DFT results

HSE06 gives CdI3 (C2) (+1.6% biaxial strain in the (100) plane) a calculated band gap of 2.79 eV.
r2SCAN+rVV10 predicts that TiVCSi (P-3m1, No. 164) (-2.4% uniaxial strain along [0001]) has a calculated band gap of 0.00 eV.
r2SCAN predicts that yttrium selenide fluoride (P63/mmc, No. 194) (on the lattice of YSF) has a calculated band gap of 2.41 eV.
HSE06 predicts that α-NbPt3 has a calculated band gap of 0.00 eV.
N12-SX predicts that MgHgSi2As4 (Aem2, No. 39) has a calculated band gap of 0.83 eV.
HSE06 predicts that YIrAl (P-62m, No. 189) (on the lattice of UIrAl) has a calculated band gap of 0.00 eV.
Hartree-Fock predicts that HgTa2O6 (P42/mnm, No. 136) has a calculated band gap of 12.21 eV.
PBEsol predicts that Cu3BiS4 (I-42m) has a calculated band gap of 0.00 eV.
N12-SX gives Sc2ZrPd (P4/mmm, No. 123) a calculated band gap of 0.00 eV.
HSE06 predicts that HfSi (P63/mmc) has a calculated band gap of 0.00 eV.
r2SCAN0 gives ZnSnP14 (Pnma, No. 62) (+3% uniaxial strain along [010]) a calculated band gap of 2.66 eV. Measurements on unstrained ZnSnP14 (Pnma) find a band gap of 1.6 eV.
HSE06 predicts that Ba3BiAs4 (Immm, No. 71) has a calculated band gap of 0.00 eV.
PBEsol+SOC predicts that Sr2Pt3Sb4 (P-4m2, No. 115) has a calculated band gap of 0.00 eV.
HSE06 predicts that Hg3Zn2Te5 (Cm, No. 8) has a calculated band gap of 0.78 eV.
HSE06 predicts that IrCo5Ni (Cmcm, No. 63) has a calculated band gap of 0.00 eV.
revM11 gives rhombohedral dibismuth triselenide (+1.5% uniaxial strain along [1-100]) a calculated band gap of 5.32 eV. As measured, unstrained Bi2Se3 (R-3m) has a band gap of 0.3 eV (298 K).